First-principles data

wolframite-type GaTaO4, -2.4% biaxial strain in the (001) plane by r²SCAN => lowest zone-center optical phonon frequency (negative if imaginary) 117.5 cm⁻¹
Fr2CsAgF6 (Fm-3m) by r²SCAN (remark: without LO-TO splitting) => highest phonon wavenumber at q = 0 (without LO–TO splitting) 433 cm⁻¹
Y4Zr4Pb3Sb (I4mm) by GGA-PBEsol => formation energy -0.59 eV per atom
GaSb (C2/m) by r²SCAN => a-axis lattice constant 7.525 Å, b 4.344 Å, lattice parameter c 7.545 Å, crystallographic density D_x 5.468 g/cm3, mean nearest-neighbour distance 2.565 Å, average nearest-neighbor distance around Sb (CN = 4) 2.709 Å [measured: GaSb (F-43m): density 5.61 g/cm³ (300 K)]
β-MoB (Cmcm), +1% biaxial strain in the (010) plane by PET-OMat-S (machine-learned potential) => lowest zone-center optical phonon frequency (negative if imaginary) 202.4 cm⁻¹
W2TaSi2C5 (P3m1) by DFT-LDA (remark: doubtful: it includes the strain energy of another functional's geometry) => formation energy 0.27 eV per atom
Na4AgI5 (Immm) by HSE => formation energy -1.25 eV per atom
TaAu5 (Cmmm) by r²SCAN => lowest zone-center optical phonon frequency (negative if imaginary) 47.07 cm⁻¹
MgPtPdSi (Pmmm) by r²SCAN => DOS near E_F (about ±0.2 eV) 0.389 states/eV per atom, average v_F 7.299 10⁵ m/s, Drude plasma energy ħω_p averaged over directions 6.973 eV, ρ_0λ averaged over transport directions 9.414 10⁻¹⁶ Ω m²
AlSb (P63/mmc), +1% biaxial strain in the (0001) plane by r²SCAN => lowest zone-center optical phonon frequency (negative if imaginary) 113.0 cm⁻¹
ZnAl2Se4 (P-42m) by r²SCAN+rVV10 => atomic volume 23.6 Å3/atom [measured: ZnAl2Se4 (I-4): volume 23.58 Å³/atom (diffraction)]
Sc4SnO8 (C2/m) by r²SCAN => lowest zone-center optical phonon frequency (negative if imaginary) 100.4 cm⁻¹, mean electronic dielectric constant ε_∞ 4.019, static refractive index n(0) averaged over directions 2.005